r²SCAN+D4 predicts that a neutral Se-on-Ga antisite (site 6 of 7) in Ga7AlSe8 (P3m1) (48-atom cell) has a net spin magnetisation per cell of 1 μB and a maximum spin magnetic moment on a single atom of 0.317 μB.
r²SCAN+rVV10 predicts that SrNiCuSi (No. 187) has a DOS within ~0.4 eV of EF of 0.461 states/eV per atom.
DFT-PBEsol gives LaNi8P2 (C2/m) a DOS within ~0.4 eV of EF of 0.770 states/eV per atom.
DFT-HSE06 predicts that a neutral vacant Si site (site 1 of 2) in Sn2Si3C2Ge3 (No. 5) (30-atom simulation cell) has a computed highest occupied to lowest unoccupied eigenvalue gap of 0.000 eV.
r²SCAN+rVV10 predicts that a neutral Ga vacancy (site 1 of 3) in Ga3Al2N2P3 (Cm) (30-atom cell) has a net spin magnetisation per cell of 1 μB and a maximum spin magnetic moment on a single atom of 0.389 μB.
DFT-HSE06 gives a (110)-oriented slab of W2PtPd3 (thickness ≈ 9 Å, indices referred to the ordered cell, Ag substituted for the outermost Pd) an E_vac − EF of 4.97 eV.
DFT-PBEsol predicts that the Tl6SePo2(001) surface (No. 12) (film thickness 8.2 Å) has a surface energy of 0.27 J/m^2.
vdW-DF3-opt1 predicts that the Ti8C2N3(110) surface (No. 12) (film thickness 15.3 Å) has an E_vac − EF of 3.58 eV.
BEEF-vdW predicts that VMo6 (C2/m) has a DOS within ~0.4 eV of EF of 0.616 states/eV per atom.
vdW-DF2 predicts that Mg6W3O14N (No. 8) (dopants on nearby sites) (remark: doubtful: it includes the strain energy of another functional's geometry) has an E(pair) − E(isolated defects) of -1.958 eV.
SevenNet-l3i5 (machine-learned potential) predicts that TiVSi4 (C2/m) has a formation energy from the elements of -0.49 eV atom⁻¹.
rMS-RPBEl gives Ru substituting for Ir (site 2 of 2) in Zr4MoIr3 (I4/mmm) (1 in 12) (remark: doubtful: it includes the strain energy of another functional's geometry) a substitutional energy of 0.37 eV.
DFT (LDA) gives the MgZn2Te3(100) surface (No. 119) (film thickness 10.9 Å) an E_vac − E_VBM of 5.55 eV.
DFT-HSE06 predicts that AuAgCuIn (P3m1) has a DOS within ~0.2 eV of EF of 0.271 states/eV per atom.
DFT-r2SCAN gives Li4CaSc3 (No. 65) a DOS within ~0.4 eV of EF of 1.171 states/eV per atom, a VRH shear modulus G of 16.24 GPa, a Hill Young's modulus EH of 41.23 GPa, a maximum phonon frequency at Γ (simulation cell) of 348.7 cm-1, a Hill-averaged Poisson ratio of 0.269 and a longitudinal wave velocity of the polycrystalline aggregate of 5.356 km s⁻¹.
mBEEF predicts that the (010) surface of BaMgS2 (Pmmn) (12.5 Å film) has an electron affinity χ of 2.25 eV.
DFT-r2SCAN predicts that TiVWMn (F-43m) has a lattice parameter a of 6.034 Å, a calculated density of 10.21 g/cm^3, an average nearest-neighbour interatomic distance of 2.613 Å and a min. internuclear distance of 2.613 Å.
DFT-HSE06 predicts that Co3Al (No. 225) (remark: doubtful: the cells may be in different spin or electronic states, so their differences needn't come from the stated change) has a DOS within ~0.2 eV of EF of 0.472 states/eV per atom, a degree of spin polarisation around EF of -51.65 % and a maximum spin magnetic moment on a single atom of 2.259 μB.
DFT-HSE06 gives La5Sn2O12 (C2/m) a DOS within ~0.4 eV of EF of 0.699 states/eV per atom.
rVV10 gives a neutral Zr interstitial in Zr3TaSe7Te (No. 8) (36-atom simulation cell) a DOS within ~0.4 eV of EF of 0.380 states/eV per atom.
SG4 predicts that the L10 PtHg(110) surface (film thickness 16.8 Å) (remark: doubtful: it includes the strain energy of another functional's geometry) has a surface energy of 1.17 J/m^2.
SOGGA predicts that HfMnPd6 (P63/mmc) has a DOS within ~0.4 eV of EF of 0.701 states/eV per atom, a degree of spin polarisation around EF of 15.43 % and a maximum spin magnetic moment on a single atom of 3.754 μB.
AM05 predicts that the (101) surface of PtAuSn4 (P4/mmm) (11.4 Å film) (remark: doubtful) has a DOS within ~0.2 eV of EF of 0.458 states/eV per atom.
SevenNet-0 (machine-learned potential) gives MnAg3S4 (No. 121) a formation energy from the elements of -0.13 eV atom⁻¹.
DFT-PBEsol gives In5Al (Cmmm) (remark: without LO-TO splitting) a highest-frequency Γ mode without LO–TO splitting of 166 cm-1.
MACE-MPA-0 (machine-learned potential) predicts that Y4CoAg (No. 15) has a lowest q = 0 optical phonon frequency ν_opt (minus sign if imaginary) of 37.62 cm-1.
r²SCAN+rVV10 gives AgNCO (No. 63) (remark: doubtful) a lattice parameter a of 3.563 Å. Experiment gives it a = 3.88, b = 10.752, c = 5.804 Å (crystal structure redetermination, on the paper's own axes).
DFT-PBEsol predicts that Pd7AgSe2 (No. 139) has a DOS within ~0.4 eV of EF of 0.625 states/eV per atom.
DFT-r2SCAN gives the ScPdAuAg(100) surface (No. 119) (film thickness 6.0 Å) an E_vac − EF of 4.14 eV.
DFT-HSE06 gives substitutional Se on the P site in MoPAs (No. 12) (1 in every 12 substituted) a DOS within ~0.4 eV of EF of 0.190 states/eV per atom.
HSE12s gives the pentacopper silicide(10-10) surface (No. 189) (film thickness 3.8 Å) a computed energy band gap of 0.00 eV.
optB88-vdW predicts that substitutional Pt on the Cu site (site 1 of 3) in AuCu6Sn5 (No. 187) (1 in every 18 substituted) has a DOS within ~0.4 eV of EF of 0.354 states/eV per atom.